## Cu2CdSiS4 in Pmn21, Ga substituting for Cd, 1 in 4
PBEsol+D3(BJ) results
remark: doubtful: the moment doesn't fit the electron count, so bands are partly filled on this k-mesh
calculated widest band gap in the vicinity of the Fermi level: 0.336 eV
calculated E<sub>gap</sub> (HOMO-LUMO): 0.000 eV
lab value: undoped Cu2CdSiS4 (Pmn21): band gap 2.52 eV (powder, UV/Vis/NIR diffuse reflectance)

## MgSn<sub>2</sub>O<sub>3</sub> in Pmmn, two-dimensional structure, 1-layer slab
HSE06+D3 results
CBM depth below vacuum: 2.39 eV

## MgZn<sub>5</sub>S<sub>4</sub>Se<sub>2</sub> in P3m1, neutral sulfur vacancy defect (site 2 of 4), supercell of 36 atoms
r2SCAN results
mean outward NN displacement Δr around the defect: -0.080 Å
maximum displacement of a host atom from its unrelaxed position: 0.802 Å

## CdHg<sub>5</sub>SeTe<sub>5</sub> in P1, iodine-for-tellurium substitution (site 1 of 5), 1 in every 10 substituted
optB88-vdW results
ΔE<sub>sub</sub>: -0.34 eV

## SiSn in I213, (001) surface, 7.1 Å film, hydrogen-capped
PBEsol results
CBM depth below vacuum: 3.93 eV

## (0 0 1) YScN<sub>2</sub> surface in I4<sub>1</sub>/amd, 7.0-Å-thick slab
PBEsol results
ionization potential (IP): 3.34 eV

## Sc<sub>2</sub>HfS<sub>4</sub> in Cmmm, neutral hydrogen interstitial defect, supercell of 28 atoms
r2SCAN results
density of electronic states g(E) within roughly 0.4 eV on either side of the Fermi level: 0.383 states/eV per atom

## MnHfF6 in Fm-3m, neutral Hf-on-Mn antisite, 32-atom cell
r2SCAN+rVV10 results
net spin magnetisation per cell: 16.96 μ_B
highest spin moment of any atom: 4.434 μ_B

## (1 1 0) CuZnAs surface in F-43m, 6.1-Å-thick slab
PET-OMAD-S (machine-learned potential) results
surface energy γ: 0.90 J/m^2

## (1 0 0) Ag<sub>4</sub>Zn surface in C2/m, 9.5-Å-thick slab
r2SCAN results
surface energy γ: 1.11 J/m^2

## Sc5Co4Pd in P4/mmm
LDA results
density of electronic states g(E) within roughly 0.2 eV on either side of the Fermi level: 0.636 states/eV per atom

## PtMn in P4/mmm
OFR2 results
density of electronic states g(E) within roughly 0.4 eV on either side of the Fermi level: 0.436 states/eV per atom
highest spin moment of any atom: 3.827 μ_B
lab value: ordered moment 4.3 μB (tetragonal, for Mn, 290 K)

## (1 0 0) K<sub>5</sub>H<sub>4</sub>F surface in Immm, 7.8-Å-thick slab
PBEsol results
CBM depth below vacuum: 0.82 eV

## Cs<sub>4</sub>CdFeF<sub>8</sub> in Cmmm
PBEsol results
Voigt–Reuss–Hill shear modulus: 13.47 GPa
VRH Young's modulus: 35.67 GPa
highest Γ-point phonon frequency of the simulation cell: 422.7 cm⁻¹
highest spin moment of any atom: 3.426 μ_B
formation energy referenced to the I4/mmm phases of Cs<sub>2</sub>CdF<sub>4</sub> and Cs<sub>2</sub>FeF<sub>4</sub>: -3.740 meV atom⁻¹
VRH Poisson's ratio: 0.324

## CuHgSI in Pna21, (100) surface, 10.6 Å film
r2SCAN+SOC results
CBM depth below vacuum: 3.92 eV

## HfVF<sub>6</sub> in Fm-3m
DD-r2SCANH results
calculated E<sub>gap</sub> (HOMO-LUMO): 6.441 eV
highest spin moment of any atom: 2.493 μ_B

## Y<sub>5</sub>P<sub>4</sub>Sb in R-3m, carbon-for-phosphorus substitution (site 1 of 2), 1 in every 12 substituted
MACE-MPA-0 (machine-learned potential) results
ΔE<sub>sub</sub>: 3.26 eV

## Ba<sub>3</sub>AsPO<sub>2</sub>Se<sub>6</sub> in P3m1
PBEsol results
highest Γ-point phonon frequency of the simulation cell: 1025 cm⁻¹

## InBi (indium bismuthide) in I4/m, neutral bismuth vacancy defect, supercell of 24 atoms
HSE06 results
density of electronic states g(E) within roughly 0.4 eV on either side of the Fermi level: 0.456 states/eV per atom

## Be2Zn2TeSe3 in Pm
PBEsol results
bulk modulus: 66 GPa

## (10-10) YAuO<sub>2</sub> surface in P6<sub>3</sub>/mmc, 9.2-Å-thick slab
PBEsol results
calculated bandgap energy: 2.59 eV

## C38-type manganese aluminum germanide, arsenic-for-germanium substitution, 1 in every 8 substituted
optPBE-vdW results
remark: doubtful: it includes the strain energy of another functional's geometry
ΔE<sub>sub</sub>: 0.14 eV

## IrRu<sub>8</sub> in I4/mmm
r2SCAN results
V/N: 13.6 Å3/atom

## KGaSe<sub>2</sub> in C2/c
r2SCAN results
calculated bandgap energy: 2.94 eV